Calculated properties

At the AM05 level, ZrCuAg (I4mm) (at the lattice parameters of ZrPdAg) shows a density of states within about 0.2 eV of the Fermi level of 0.537 states/eV per atom and a mean Fermi velocity of 2.250 10⁵ m/s.
According to DFT-LDA, GeBi2S4 (R-3m) (at p = 1.5 GPa) has a lowest optical phonon at the zone centre (negative if imaginary) of 41.22 cm⁻¹.
According to DFT-LDA, C15 NbCo2 (Fd-3m) (+1% uniaxial strain along [111]) has a volume of 12.1 Å³/atom. As measured, unstrained NbCo2 (Fd-3m) has a volume of 12.95 Å³/atom (diffraction).
According to rev-vdW-DF2, Zr2SSeTe2 (P3m1) (remark: without LO-TO splitting) has a top optical phonon of 286 cm-1.
At the HSE level, NiAs-type TiSe (P63/mmc) (+2% biaxial strain in the (11-20) plane) shows a lowest optical phonon at the zone centre (negative if imaginary) of 168.3 cm⁻¹.
At the vdW-DF-cx level, NiO2 (nickel dioxide) (P6_3mc) (+1.5% (0001) biaxial strain) (remark: doubtful: it relaxed to a cell whose proportions differ from the given one's by over 8%) shows a calculated band gap of 0.60 eV.
At the GGA-PBEsol level, GaAl2BN4 (I-42m) (-1% (001) biaxial strain) shows an energy relative to the unstrained cell of 2.192 meV/atom and a mean in-plane stress, positive in tension of -3.690 GPa.
According to r²SCAN, TaCu5Al4 (P4/mmm) has a calculated band gap of 0.00 eV.
At the HSE12s level, InGa5ScSb7 (R3m) shows a calculated smallest direct gap of 0.723 eV and a hole mass (harmonic mean over directions) of 0.196 m_e.
According to HSE, MgY2B6 (P6/mmm) has an elastic constant C33 of 362.2 GPa, an elastic constant C44 of 137.2 GPa, a Poisson's ratio (Hill average) of 0.139, a longitudinal speed of sound in a polycrystal of 9.276 km/s, a transverse speed of sound in a polycrystal of 6.006 km/s and an elastic Debye temperature of 874.3 K.
At the r²SCAN level, Ga2Al2N3As (P3m1) shows a lowest optical phonon at the zone centre (negative if imaginary) of 62.28 cm⁻¹.
According to PET-OMAD-S+D3(BJ) (machine-learned potential), Al5As2Sb3 (I-4m2) has an energy of formation of -0.14 eV/atom.
According to r²SCAN, Rb2HfBrI5 (I4mm) (remark: without LO-TO splitting) has a top optical phonon of 194 cm-1.
At the HSE level, L12 VPd3 (+0.8% (111) biaxial strain) (remark: not the ground state) shows a volume of 15.1 Å³/atom. As measured, unstrained VPd3 (I4/mmm) has a volume of 14.34 Å³/atom (diffraction).
At the TPSS level, PtZn3 (P4/mmm) shows a density of states within about 0.2 eV of the Fermi level of 0.277 states/eV per atom and a mean Fermi velocity of 8.784 10⁵ m/s.
At the SevenNet-0 (machine-learned potential) level, SrGaB2S6 (R-3) shows a volume of 22.0 Å³/atom.
At the HSE level, Hg5Se2Te3 (R3m) (+0.75% uniaxial strain along [1-100]) shows a calculated band gap of 0.00 eV.
At the r2SCAN+D3(BJ) level, Au2BrI (P-42_1m) (at p = 2 GPa) (remark: without LO-TO splitting) shows a top optical phonon of 237 cm-1.
According to r²SCAN, RbK3Zn2As2H2 (Pm) (-1.2% [001] uniaxial strain) (remark: without LO-TO splitting) has a top optical phonon of 1306 cm-1.
At the r²SCAN level, SrMgIn2Zn2 (P-3m1) (on the lattice of SrMgAg2Zn2) shows a mean distance to the nearest neighbour of 2.810 Å and a mean distance from the In site to its 7 nearest neighbours of 2.868 Å.
According to HISS, Cd3In3P3SeS2 (Cm) has a calculated band gap of 1.95 eV.
At the HSE level, Pd5In7 (I4mm) shows an energy of formation of -0.60 eV/atom.
According to GGA-PBEsol, Rb5AuI4 (I4/mmm) (+1.5% biaxial (001) strain at constant perpendicular cell length) has a lowest optical phonon at the zone centre (negative if imaginary) of 13.26 cm⁻¹, a mean electronic relative permittivity of 2.967, a long-wavelength refractive index (mean over directions) of 1.722 and a birefringence (extraordinary less ordinary index) of 0.001.
According to GAM, InGa3AlSb5 (R3m) (+2% biaxial strain in the (0001) plane, other dimensions held) has a lowest optical phonon at the zone centre (negative if imaginary) of 31.03 cm⁻¹.